First-principles data

Compound, Space group, Case, Functional, Remark, Result, measured
Ti4RhAg, P4/mmm, -, GGA-PBEsol, -, lowest optical-branch frequency at the BZ center (negative for an imaginary mode) 92.82 1/cm, -
Mo2IrCo(110) slab, P4/mmm, film 3.8 angstroms in thickness, HISS, -, computed Eg 0.0 eV, -
Ta3Mo2Cr3N4, P4mm, "neutral Mo-on-Cr antisite (14-fold site), 48-atom cell, from the pure elements", r2SCAN meta-GGA, -, formation energy 0.1 eV, -
La3Ir3Ga2, P2_1/m, "neutral lanthanum monovacancy (8-fold site), simulation box of 32 atoms", SOGGA, -, DOS within ~0.4 eV of EF 0.639 states/eV per atom, -
monoclinic La2MnNiO6, -, -, r2SCAN+rVV10, -, net spin moment 0.5 μB/atom, "saturation moment per atom 0.425 μB (B-site ordered monoclinic double perovskite, ceramic, 10 K, SQUID-VSM magnetometry)"
tetragonal Pt3Al, P4/mbm, "substitutional arsenic impurity at the aluminum site, 1 out of 8", r2SCAN+SOC, doubtful: it includes the strain energy of another functional's geometry, substitution energy 2.6 eV, -
L1₂-ordered Pt3Ag, -, "substitutional rhodium impurity at the silver site, 1 out of 8", DFT-LDA, -, DOS within ~0.4 eV of EF 1.037 states/eV per atom, -
Ta2NbMoSe8, Imm2, "neutral Se vacancy (site 4 of 4), 24-atom cell", HSE06 hybrid DFT, -, DOS within ~0.4 eV of EF 0.295 states/eV per atom, -
Sc3BSn, Pm-3m, "substitutional carbon impurity at the boron site, 25% C doping", r2SCAN meta-GGA, -, cell length a 4.615 Å; mean dopant-site bond length (CN = 6) 2.282 Å; relative change in volume per atom -2.012 %, -
ordered RbCl0.8I0.2(100) slab, C2/m, film 6.8 angstroms in thickness, HSE12s, doubtful: it includes the strain energy of another functional's geometry, surface energy 0.3 J/m2, -
Hg4Se3S, Cm, -, GGA-PBEsol, -, computed Eg 0.0 eV, -
monoclinic zinc molybdate, -, "substitutional germanium impurity at the molybdenum site, 1 out of 4", HSE06 hybrid DFT, -, substitution energy 5.5 eV, -
Co4Si5, P21/m, "Au substituting for Co (site 1 of 4), 1 in 16", DFT-LDA, -, DOS within ~0.4 eV of EF 0.300 states/eV per atom, -
Pd4Au5, -, "(001)-oriented film, thickness ≈ 12 Å, indexed as {100} in the underlying cubic cell, Zn substituted for the outermost Au", HSE12, -, computed Eg 0.0 eV, -
Bi3Te4, R-3m, "two-dimensional (2D) nanosheet, 2-layer slab", r2SCAN+D3(BJ), -, electron work function 4.4 eV, -
NbRuCoAl, P4mm, "neutral aluminum-on-niobium antisite defect (next to 1 Al, 8 Co and 5 Nb), simulation box of 48 atoms", GGA-PBEsol, not the ground state, DOS within ~0.4 eV of EF 0.638 states/eV per atom; spin polarization near EF 4.47 %; total spin moment ms of the cell 5.931 Bohr magnetons; maximum site-projected spin moment 1.250 Bohr magnetons, -